DFT results

Within r2SCAN+rVV10, Eu$_{2}$SiN$_{3}$ (space group Cmce, No. 64) is found to have a volume of 13.8 Å3/atom. In experiments on it, the volume is 13.94 Å³/atom (200 K, diffraction).
Within r2SCAN+D4, PCl$_{4}$ (space group P2$_{1}$, No. 4) is found to have a volume of 27.5 Å3/atom.
Within DFT-r2SCAN, calcite-type AlBO$_{3}$ is found to have a volume of 7.9 Å3/atom. Measurements on AlBO3 (R-3c) find a volume of 7.91 Å³/atom (diffraction).
Ce$_{2}$MgNi$_{2}$ (space group P4/mbm, No. 127) was studied in DFT-r2SCAN, where its volume equals 20.4 Å3/atom.